Simulation summary

Ta6C5 (C2/m, #12) / PBEsol / E_f: -0.71 eV atom⁻¹
MoAg6 (Fm-3m, #225) / vdW-DF (remark: doubtful: it includes the strain energy of another functional's geometry) / E_f: 0.57 eV atom⁻¹
RhAuPb4 (I422, #97) / PBE / V/N: 25.5 Å³/atom
Mg4HgO5 (Immm) / LDA / bulk elastic modulus: 164 GPa
Ni6As2P (P-6), +2.25% biaxial strain in the (0001) plane / PBEsol / strain energy Es: 7.004 meV per atom / avg. in-plane stress (+ = tension): 3.793 GPa
ZrCuSi2 (P4/nmm), -1% biaxial strain in the (001) plane / r2SCAN / lattice constant a: 3.651 angstrom / length of lattice vector c: 9.192 angstrom / mass density: 5.719 g/cm3 / average nearest-neighbour interatomic distance: 2.521 angstrom / shortest Cu–neighbor distance in the first coordination shell: 2.382 angstrom / longest Cu–neighbour distance in the first coordination sphere: 2.581 angstrom
CdI2-type palladium ditelluride, at 3 GPa / rSCAN / density of states N(E) averaged over approximately EF ± 0.2 eV: 0.475 states/eV per atom
Mg2Zn2S3Se (P1, #1), P1 ordering, 50% unlike pairs / PET-OMat-S (machine-learned potential) / relative energy vs. the Cm ordering with 58% heteroatomic pairs: 13.66 meV per atom
La2NiZnSb4 (P-4m2, #115), under biaxial strain of -1.6% in the (110) plane / PBEsol / V/N: 23.6 Å³/atom
B4Al2N5P (P3m1) / r2SCAN / V/N: 8.6 Å³/atom
ordered Cd0.5Hg0.5S (P3m1, #156), P3m1 ordering, 17% unlike pairs / PBEsol / V/N: 25.1 Å³/atom
AlCu (P4/mmm, #123), under biaxial strain of +2.25% in the (001) plane, other dimensions fixed / vdW-DF-cx (remark: without LO-TO splitting) / ω_max(Γ): 238 cm^-1
Li3BiS3 (R3c, #161) / LDA (remark: doubtful: it includes the strain energy of another functional's geometry) / E_f: -1.05 eV atom⁻¹
Zr2GeSiO8 (I-4, #82) / WC / E_f: -2.93 eV atom⁻¹
β-Y2Si2O7 (C2/m), +1.5% biaxial strain in the (100) plane / PBEsol / longest O–neighbour distance in the first coordination sphere: 1.649 angstrom / strain along the (100) plane normal: -1.297 %
HfGeN2 (P4/mmm, #123) / PET-MAD-S 1.6 (machine-learned potential) / E_f: -0.64 eV atom⁻¹
CsGaS2-mC16 (C2/c, #15), under biaxial strain of +2.4% in the (001) plane, other dimensions fixed / PBE / strain energy Es: 1.917 meV per atom / avg. in-plane stress (+ = tension): 0.532 GPa
WP (tungsten phosphide) (P-6m2, #187) / PBEsol / density of states N(E) averaged over approximately EF ± 0.2 eV: 0.380 states/eV per atom / average electron speed at the Fermi level: 6.846 10⁵ m/s
Pt2Ni2SiGe3 (Pm, #6), under biaxial strain of -1.5% in the (010) plane / PBEsol / calculated electronic band gap: 0.00 eV
Cu2PdSn (P21/m), -1% biaxial strain in the (001) plane / r2SCAN / longest Pd–neighbour distance in the first coordination sphere: 2.867 angstrom / strain along the (001) plane normal: 1.265 %
HfZrS3Se (P3m1, #156), uniaxially strained by -1% along [0001] / PBE+D3(BJ) (remark: without LO-TO splitting) / ω_max(Γ): 332 cm^-1
PbBi2TiO6 (R3, #146), under biaxial strain of +1% in the (0001) plane / LDA+U (remark: doubtful) / electron effective mass m*: 0.79 m₀
SnSi5C4Ge2 (P3m1, #156), uniaxially strained by -2.4% along [1-100] / PBE / average transverse strain: 0.555 %
ordered Zr0.25Ti0.75O2 (Immm, #71), under biaxial strain of +2% in the (001) plane / HSE06 / calculated Eg^dir: 3.495 eV
Pb2FeTaO6 (lead iron tantalate) (P4/mmm, #123), under biaxial strain of +1.6% in the (001) plane / r2SCAN (remark: not the ground state; doubtful) / strain energy Es: 6.834 meV per atom / avg. in-plane stress (+ = tension): 5.213 GPa
HfSi2 (Immm) / MACE-MPA-0 (machine-learned potential) (remark: doubtful: it relaxed to a cell whose proportions differ from the given one's by over 8%) / bulk elastic modulus: 131 GPa
W2Mo (Cmme, #67), under biaxial strain of +2.4% in the (001) plane / PET-MAD-S 1.6 (machine-learned potential) / strain energy Es: 21.42 meV per atom / avg. in-plane stress (+ = tension): 8.730 GPa
γ-TiCu (P4/nmm) / LDA / V/N: 13.3 Å³/atom [experiment: volume = 14.22 Å³/atom (diffraction)]
MgS (magnesium sulfide) (P6_3mc, #186) / HSE06 / calculated Eg^dir: 4.563 eV
WHf3O8 (C2/m, #12) / MACE-MPA-0 (machine-learned potential) (remark: without LO-TO splitting) / ω_max(Γ): 706 cm^-1
CoNbSe4 (P-6m2, #187) / rev-vdW-DF2 / density of states N(E) averaged over approximately EF ± 0.2 eV: 0.773 states/eV per atom
Sn2HfZrO6 (P4/mmm) / PBE (remark: doubtful) / electron effective mass m*: 0.25 m₀